First-principles data

compound, symmetry, case, theory, remark, result, experimental value
AlVO4, F-43m, at 3 GPa, SCAN+rVV10, -, volume per atom 20.3 Å3/atom, -
Sr2MnO3, No. 71, +1% uniaxial strain parallel to [010], rigid-ion Morse (force field), doubtful: it relaxed to a cell whose proportions differ from the given one's by over 8%; without LO-TO splitting, maximum zone-center phonon frequency (no LO-TO splitting) 549 cm⁻¹, -
ScOBr, No. 129, -, evGW0@PBEsol, -, calculated Eg^dir 6.579 eV, -
LiZrIrSi, No. 216, -, GGA-PBEsol, -, volume per atom 14.5 Å3/atom, -
YNi2Zn4, No. 139, -, SevenNet-l3i5 (machine-learned potential), -, elastic constant C44 27.08 GPa; Poisson's ratio νH in the Hill approximation 0.350; longitudinal acoustic velocity (polycrystalline average) 4.413 km s⁻¹; polycrystalline transverse sound velocity 2.118 km s⁻¹; θD from elastic constants 287.7 K, -
MgYAu2Cd2, No. 164, (0001) in-plane biaxial strain of +1%, PET-MAD-S 1.6 (machine-learned potential), without LO-TO splitting, maximum zone-center phonon frequency (no LO-TO splitting) 232 cm⁻¹, -
TaPd, No. 123, -, optB88-vdW, -, volume per atom 16.3 Å3/atom, -
CrGa, No. 63, -, GGA-PBEsol, -, volume per atom 12.8 Å3/atom, CrGa (R-3m): volume = 13.78 Å³/atom (diffraction)